Simulation summary

Calculations on Li5Ni5Sn2O12 in C2 with r²SCAN+U yield a largest atomic magnetic moment of 1.67 μB, a volume magnetization μ_0M of 0.00 T and a lowest energy among non-FM spin configurations, referenced to FM of -22 meV per magnetic atom.

With r²SCAN0, we obtain for GeMoO4 in C2/m a largest atomic magnetic moment of 0.67 μB and a volume magnetization μ_0M of 0.00 T.

Calculations on FeB-type MnB in Pnma with r²SCAN yield a largest atomic magnetic moment of 2.15 μB, a volume magnetization μ_0M of 1.46 T, an abs(P(E_F)) of 28 % and a lowest energy among non-FM spin configurations, referenced to FM of 112 meV per magnetic atom. In experiments on it, the saturation moment per atom is 0.9182 μB (powder, magnetometry).

Calculations on Ni2MnTe3 in P63/mmc with r²SCAN yield a largest atomic magnetic moment of 4.22 μB, a volume magnetization μ_0M of 0.00 T, an abs(P(E_F)) of 0.00 % and a lowest energy among non-FM spin configurations, referenced to FM of -44 meV per magnetic atom.

Calculations on Cu3MoTe4 in P-43m with r²SCAN+rVV10 yield a largest atomic magnetic moment of 0.77 μB, a volume magnetization μ_0M of 0.06 T, an abs(P(E_F)) of 100 % and a lowest energy among non-FM spin configurations, referenced to FM of 26 meV per magnetic atom.

Calculations on Ti3O(PO4)3 in P21/m with r²SCAN+U yield a largest atomic magnetic moment of 0.68 μB, a volume magnetization μ_0M of 0.00 T and a lowest energy among non-FM spin configurations, referenced to FM of -28 meV per magnetic atom.

Calculations on LiVF3 in R3c with r²SCAN+U yield a largest atomic magnetic moment of 2.28 μB, a volume magnetization μ_0M of 0.64 T and a lowest energy among non-FM spin configurations, referenced to FM of 1 meV per magnetic atom.

With r²SCAN, we obtain for Fe6GeB2 in C2/m a largest atomic magnetic moment of 2.77 μB, a volume magnetization μ_0M of 1.80 T, an abs(P(E_F)) of 24 % and a lowest energy among non-FM spin configurations, referenced to FM of 17 meV per magnetic atom.

Calculations on Ti4Mn3Pt in Im-3m with r²SCAN yield a largest atomic magnetic moment of 2.69 μB, a volume magnetization μ_0M of 0.32 T, an abs(P(E_F)) of 40 % and a lowest energy among non-FM spin configurations, referenced to FM of 46 meV per magnetic atom.

Calculations on MnGa4O8 in C2/m with r²SCAN (remark: the magnetic order is undecided) yield a largest atomic magnetic moment of 2.50 μB, a volume magnetization μ_0M of 0.25 T and a lowest energy among non-FM spin configurations, referenced to FM of 0.0 meV per magnetic atom.

Calculations on Co2Ga in Cmcm with r²SCAN yield a largest atomic magnetic moment of 1.73 μB, a volume magnetization μ_0M of 0.98 T, an abs(P(E_F)) of 44 % and a lowest energy among non-FM spin configurations, referenced to FM of 8 meV per magnetic atom.

With r²SCAN+U, we obtain for Mg30NbVO32 in P4/mmm a largest atomic magnetic moment of 2.23 μB, a volume magnetization μ_0M of 0.00 T and a lowest energy among non-FM spin configurations, referenced to FM of -4 meV per magnetic atom.

With r²SCAN, we obtain for MnIrO4 in Cmmm a largest atomic magnetic moment of 2.71 μB, a volume magnetization μ_0M of 0.40 T, an abs(P(E_F)) of 65 % and a lowest energy among non-FM spin configurations, referenced to FM of 17 meV per magnetic atom.

Calculations on Y2FeCo2 in Immm with r²SCAN yield a largest atomic magnetic moment of 2.78 μB, a volume magnetization μ_0M of 0.00 T, an abs(P(E_F)) of 0.00 % and a lowest energy among non-FM spin configurations, referenced to FM of -39 meV per magnetic atom.

With r²SCAN, we obtain for CoSn2 in I4/mcm a largest atomic magnetic moment of 0.59 μB, a volume magnetization μ_0M of 0.00 T, an abs(P(E_F)) of 0.00 % and a lowest energy among non-FM spin configurations, referenced to FM of -18 meV per magnetic atom.

Calculations on 4H-SrMnO3 in P63/mmc with r²SCAN+U yield a largest atomic magnetic moment of 2.51 μB, a volume magnetization μ_0M of 0.00 T and a lowest energy among non-FM spin configurations, referenced to FM of -71 meV per magnetic atom. When SrMnO3 (Pm-3m) is measured, the ordered moment is 2.6 μB (for Mn, 77 K, neutron diffraction).

With r²SCAN, we obtain for Ba2MnTe3 in Pnma a largest atomic magnetic moment of 4.32 μB, a volume magnetization μ_0M of 0.00 T and a lowest energy among non-FM spin configurations, referenced to FM of -31 meV per magnetic atom.

With r²SCAN, we obtain for TcNi in P4/mmm a largest atomic magnetic moment of 0.46 μB, a volume magnetization μ_0M of 0.26 T, an abs(P(E_F)) of 38 % and a lowest energy among non-FM spin configurations, referenced to FM of 13 meV per magnetic atom.

With r²SCAN, we obtain for YV2Ga4 in I4/mmm a largest atomic magnetic moment of 1.75 μB, a volume magnetization μ_0M of 0.00 T, an abs(P(E_F)) of 0.00 % and a lowest energy among non-FM spin configurations, referenced to FM of -152 meV per magnetic atom.

Calculations on Mn5Co6Ga in P-3m1 with r²SCAN yield a largest atomic magnetic moment of 3.14 μB, a volume magnetization μ_0M of 0.00 T, an abs(P(E_F)) of 0.00 % and a lowest energy among non-FM spin configurations, referenced to FM of -4 meV per magnetic atom.

With r²SCAN, we obtain for Sr2NbO4 in I4/mmm a largest atomic magnetic moment of 0.29 μB, a volume magnetization μ_0M of 0.00 T, an abs(P(E_F)) of 0.00 % and a lowest energy among non-FM spin configurations, referenced to FM of -6 meV per magnetic atom.

With r²SCAN, we obtain for Na2RuO3 in C2/m a largest atomic magnetic moment of 1.11 μB, a volume magnetization μ_0M of 0.00 T and a lowest energy among non-FM spin configurations, referenced to FM of -21 meV per magnetic atom.

Calculations on Y3Rh in Pnma with r²SCAN yield a largest atomic magnetic moment of 0.05 μB, a volume magnetization μ_0M of 0.06 T, an abs(P(E_F)) of 5 % and a lowest energy among non-FM spin configurations, referenced to FM of 8 meV per magnetic atom.

Calculations on CuNi3O6 in Cmmm with r²SCAN yield a largest atomic magnetic moment of 0.67 μB, a volume magnetization μ_0M of 0.12 T and an abs(P(E_F)) of 67 %.